MgSiO3 in P21/c by DFT (PBEsol) (remark: without LO-TO splitting) => highest phonon wavenumber at q = 0 (without LO–TO splitting) 1128 1/cm; vs measured: MgSiO3 (R-3): highest zone-centre phonon = 802 cm⁻¹ (powder, 293 K, Raman spectroscopy)
Fe₃Pt₂PdNi₆ in Pmm2, No. 25 by EAM (force field) (remark: without LO-TO splitting) => highest phonon wavenumber at q = 0 (without LO–TO splitting) 291 1/cm
Cs₂NiIClBr₂ in Pm, No. 6 by DFT (PBEsol) (remark: without LO-TO splitting) => highest phonon wavenumber at q = 0 (without LO–TO splitting) 338 1/cm
GdAgOSe in P4/nmm by DFT (r2SCAN) (remark: without LO-TO splitting) => highest phonon wavenumber at q = 0 (without LO–TO splitting) 480 1/cm
K₂CdSn in Cmcm, No. 63 by DFT (LDA) (remark: without LO-TO splitting) => highest phonon wavenumber at q = 0 (without LO–TO splitting) 201 1/cm
AuGaS₂ in I-42d, No. 122 by PET-OMat-S+D3(BJ) (machine-learned potential) (remark: without LO-TO splitting) => highest phonon wavenumber at q = 0 (without LO–TO splitting) 355 1/cm
Sc₃As₂Te in P-3m1, No. 164 by DFT (PBEsol) (remark: without LO-TO splitting) => highest phonon wavenumber at q = 0 (without LO–TO splitting) 261 1/cm
CoNiP in P4/nmm, No. 129 by DFT (PBEsol) (remark: without LO-TO splitting) => highest phonon wavenumber at q = 0 (without LO–TO splitting) 507 1/cm
Ru₃Al₂Co₇ in P3m1, No. 156 by PET-OMat-S (machine-learned potential) (remark: without LO-TO splitting) => highest phonon wavenumber at q = 0 (without LO–TO splitting) 349 1/cm
ScPS₂Se₂ in P1, No. 1 by hybrid DFT (HSE06) (remark: without LO-TO splitting) => highest phonon wavenumber at q = 0 (without LO–TO splitting) 584 1/cm
α-Mg, +3% biaxial strain in the (0001) plane, other dimensions held by DFT (PBEsol) (remark: without LO-TO splitting) => highest phonon wavenumber at q = 0 (without LO–TO splitting) 240 1/cm; vs measured: unstrained Mg (hcp, P63/mmc): highest zone-centre phonon = 7.23 THz, or 241 cm⁻¹ (290 K, Γ3+ mode, from force-constant fit to measured phonon data)
RaP2O6 in P-31m by PET-MAD-S 1.6 (machine-learned potential) (remark: without LO-TO splitting) => highest phonon wavenumber at q = 0 (without LO–TO splitting) 904 1/cm
Mo3Rh4Ir in Cmm2 by DFT (PBEsol) (remark: without LO-TO splitting) => highest phonon wavenumber at q = 0 (without LO–TO splitting) 226 1/cm
NbPt₂Al in Fm-3m, No. 225 by DFT (PBEsol) (remark: without LO-TO splitting) => highest phonon wavenumber at q = 0 (without LO–TO splitting) 241 1/cm
VMnIrRh in Pmmm, No. 47 by DFT (PBEsol) (remark: doubtful; without LO-TO splitting) => highest phonon wavenumber at q = 0 (without LO–TO splitting) 246 1/cm
GeSc2HfO6 in P-6m2 by SevenNet-l3i5 (machine-learned potential) (remark: without LO-TO splitting) => highest phonon wavenumber at q = 0 (without LO–TO splitting) 626 1/cm
NbMoMgC in P-3m1, No. 164 by PET-OMAD-S (machine-learned potential) (remark: without LO-TO splitting) => highest phonon wavenumber at q = 0 (without LO–TO splitting) 700 1/cm
BeSnPBi in Cc, No. 9 by hybrid DFT (HSE06) (remark: without LO-TO splitting) => highest phonon wavenumber at q = 0 (without LO–TO splitting) 592 1/cm
AuCdSb in P2₁3, No. 198 by PET-MAD-S 1.6 (machine-learned potential) (remark: without LO-TO splitting) => highest phonon wavenumber at q = 0 (without LO–TO splitting) 145 1/cm
Rb₃NbSeTe₃ in R3m, No. 160 by optB88-vdW (remark: without LO-TO splitting) => highest phonon wavenumber at q = 0 (without LO–TO splitting) 304 1/cm
BeCo₂Si in P4/mmm, No. 123 by hybrid DFT (HSE06) (remark: without LO-TO splitting) => highest phonon wavenumber at q = 0 (without LO–TO splitting) 552 1/cm
Sn3SiO8 in C222 by SG4 (remark: without LO-TO splitting) => highest phonon wavenumber at q = 0 (without LO–TO splitting) 829 1/cm
Co₃Pt₃Cu in Cm, No. 8 by EAM (force field) (remark: without LO-TO splitting) => highest phonon wavenumber at q = 0 (without LO–TO splitting) 263 1/cm
LuNi₂Si₃ in I4/mmm, No. 139 by PET-OMat-S (machine-learned potential) (remark: without LO-TO splitting) => highest phonon wavenumber at q = 0 (without LO–TO splitting) 460 1/cm